Computed values

RhTeCl in P2/m, spin-restricted; r2SCAN+rVV10; volume 23.3 Å^3/atom
InCa10Li in I4/mmm; r2SCAN; formation energy from the elements -0.11 eV atom⁻¹
SnPd4Tm2Sb in R-3m; PBE; volumetric mass density 10.81 g cm⁻³; energy relative to the most stable decomposition products 34 meV/atom; N(EF) 0.43 per eV per atom
AlMoTi2 in Fm-3m; r2SCAN; magnetic moment per atom 0.00 Bohr magnetons per atom
Rb2BaMo2O8 in R-3m; r2SCAN+rVV10; magnetic moment per atom 0.00 Bohr magnetons per atom
AgLi2F6 in P21/c; r2SCAN (remark: the magnetic order is undecided); magnetic moment per atom 0.11 Bohr magnetons per atom
KSc2InSe4 in P2/m; r2SCAN; high-frequency dielectric constant ε∞ (r2SCAN) 8.41
Fe3(HPO4)2(OH)5·2H2O in P1; r2SCAN+U+rVV10; volume 8.6 Å^3/atom
FeCaRb2F6 in Immm, start: r²SCAN; spin-polarised G₀W₀@r2SCAN (with PBE+U's spin-orbit coupling added); spin–orbit-corrected G₀W₀(r²SCAN) bandgap 4.92 eV; conduction band edge spin splitting (r2SCAN+G0W0 with SOC) 0.18 eV; energy of the lowest unoccupied d level above the conduction band minimum (G0W0 on r2SCAN, with SOC) 1.01 eV
ZrCdF6 in Fm-3m; r2SCAN+U; volume 18.9 Å^3/atom
Fe2V4O13 in P4/m; r2SCAN; formation energy from the elements -2.24 eV atom⁻¹
Y2O2S in Amm2; r2SCAN; theoretical bandgap energy 3.10 eV [experiment: Y2O2S (P-3m1): band gap = 4.8 eV]